Within r2SCAN, HfNb2P (Cmcm) is found to have a mean atomic volume of 17 Å³/atom.
SnNb2O6 (tin niobium oxide) (C2/c) (-1.2% axial strain in the [100] direction) was studied in r2SCAN, where its length of lattice vector a equals 16.97 Å, its unit-cell parameter b equals 4.912 Å, its unit-cell parameter c equals 5.593 Å, its density equals 5.708 g/cm3, its average distance from each atom to its closest neighbor equals 1.909 Å and its shortest O nearest-neighbour distance equals 1.836 Å. In experiments on SnNb2O6 (C2/c), a = 17.12 Å (film, 20 nm, X-ray diffraction, on the paper's own axes).
Within HISS, AlB4NP4 (R3m) (P = 20 GPa) is found to have a computed VBM–CBM gap of 0.0 eV.
Ti3SSe5 (Cm) was studied in rev-vdW-DF2, where its mean atomic volume equals 21 Å³/atom.
the Mn-Co-Ni compound MnCo2Ni9 (P4/mmm) was studied in optB88-vdW, where its density of states N(E) averaged over approximately E_F ± 0.4 eV equals 1.248 states/eV per atom, its DOS spin polarization near E_F equals -55.31 % and its largest atomic spin magnetic moment equals 3.248 μB.
NbNi2 (P63/mmc) was studied in r2SCAN, where its mean atomic volume equals 13 Å³/atom.
the Co-Ag-Cu compound Co3Ag2Cu2 (Cm) (P = 10 GPa) was studied in r2SCAN, where its density of states N(E) averaged over approximately E_F ± 0.2 eV equals 0.532 states/eV per atom, its DOS spin polarization near E_F equals -53.96 % and its largest atomic spin magnetic moment equals 1.986 μB.
Within HSE06, Ba2CdS3 (barium cadmium sulfide) (P-3m1) is found to have a computed VBM–CBM gap of 3.0 eV.
Within SevenNet-l3i5 (machine-learned potential), the Cd-Sc-Zr compound CdSc2Zr (P4/mmm) is found to have a mean atomic volume of 23 Å³/atom.
Mn2IrO4 (Imma) (Imma order with 62% unlike pairs) was studied in r2SCAN (remark: not the ground state), where its mean atomic volume equals 11 Å³/atom.
Within rev-vdW-DF2, La2WO6 (Pmn21) (-1.5% biaxial strain in the (001) plane) (remark: doubtful) is found to have a harmonic mean of the directional hole effective masses of 2.420 m0.
C6H8N2O2 (P21/c) was studied in rVV10 (remark: without LO-TO splitting), where its highest-frequency Γ mode without LO–TO splitting equals 3104 1/cm.
Within HISS, the V-Mn-Al compound VMnAl2 (P4/mmm) ((001) biaxial strain, ε_∥ = +3%, ε_⊥ = 0) is found to have a magnetic moment of 1.0 μ_B/atom.
Mg2ZnBN3 (P63/mmc) was studied in AM05, where its second-order elastic constant C33 equals 252.0 GPa, its second-order elastic constant C44 equals 20.38 GPa, its VRH Poisson's ratio equals 0.357, its polycrystalline longitudinal sound velocity equals 7.194 km/s, its transverse elastic wave velocity in the polycrystal equals 3.391 km/s and its θ_D^el equals 493.2 K.
Within HSE06, Mg3Hg3Se5Te (P3m1) is found to have a computed minimum direct band gap of 0.329 eV.
La6ZnCuAl6Si4 (P-62m) was studied in PBEsol, where its ΔE_f equals -0.6 eV/atom.
PbCa3S4 (lead calcium sulfide) (Cmmm) was studied in BEEF-vdW, where its mean atomic volume equals 25 Å³/atom.
PdNi3Ge2 (palladium nickel germanide) (P4mm) was studied in mBEEF, where its mean atomic volume equals 13 Å³/atom.
Within LDA, 4H-SnS2 (P63mc) (+2% uniaxial strain along [11-20]) is found to have an onset energy of strong light absorption (abs. coeff. 10/μm) of 2.335 eV, a 589 nm reflectivity of 30.00 %, an optical constant n at 589 nm of 3.378, an optical constant k at λ = 589 nm of 0.368, an optical constant n at 193 nm of 2.257 and an optical constant k at λ = 193 nm of 2.579. In the lab, unstrained SnS2 (CdI2 type, P-3m1) shows a refractive index of 2.72 (single crystal, at 2100 nm, in the basal plane, 300 K, reflectivity).
Within r2SCAN, CuGa2PSe2 (I-4m2) is found to have a mean atomic volume of 21 Å³/atom.
delafossite PdCoO2 (+2% strain along the [0001] axis, no transverse cell relaxation) was studied in PBEsol+U, where its computed VBM–CBM gap equals 0.0 eV. As measured, unstrained PdCoO2 (R-3m) has a band gap of 0 eV (a metal, no gap).
Within r2SCAN, the Hf-Ti-Rh compound Hf5TiRh4 (P4/mmm) is found to have a length of lattice vector a of 3.282 Å, a unit-cell parameter c of 16.27 Å, a density of 12.81 g/cm3 and an average distance from each atom to its closest neighbor of 2.811 Å.
An isolated sheet of Nb2S3Te (+1.6% uniaxial strain along the shortest lattice vector, other dimensions fixed) was studied in LDA, where its density of states N(E) averaged over approximately E_F ± 0.2 eV equals 0.855 states/eV per atom, its strain energy per atom equals 1.359 meV atom⁻¹ and its σ_2D (uniaxial, tensile positive) equals 0.823 N/m.
LaCu3P2 (lanthanum copper phosphide) (P-3m1) was studied in RPA@r2SCAN, where its ΔE_f equals -0.6 eV/atom.
scheelite-type KTcO4 (I41/a) ((001) in-plane biaxial strain of -1.6%) was studied in PBEsol, where its static relative permittivity equals 6.
Within LDA, NaCaIrH6 (sodium calcium iridium hydride) (P42/mmc) is found to have a relative energy vs. F-43m ordering of 5.996 meV atom⁻¹.
Within EAM (force field), Ag12CuAu (Cmmm) (+0.5% uniaxial strain along [100]) is found to have a strain energy per atom of 0.065 meV atom⁻¹ and a uniaxial stress (tension positive) of 0.250 GPa.
Within LDA, Cs2Au2HfSe4 (cesium gold hafnium selenide) (C222) is found to have a mean atomic volume of 28 Å³/atom.
Within HSE06, SrCu (R-3m) is found to have a computed VBM–CBM gap of 0.0 eV.
Zr2CrRh (Cmmm) was studied in MACE-MPA-0 (machine-learned potential) (remark: without LO-TO splitting), where its highest-frequency Γ mode without LO–TO splitting equals 191 1/cm.
LaAu2SbAs (P4/nmm) was studied in PBEsol (remark: without LO-TO splitting), where its highest-frequency Γ mode without LO–TO splitting equals 191 1/cm.
Within r2SCAN, LaZrPd6 (P4/mmm) (+0.75% uniaxial strain along [100]) is found to have a density of states N(E) averaged over approximately E_F ± 0.2 eV of 0.180 states/eV per atom, a strain energy per atom of 0.487 meV atom⁻¹ and a uniaxial stress (tension positive) of 1.194 GPa.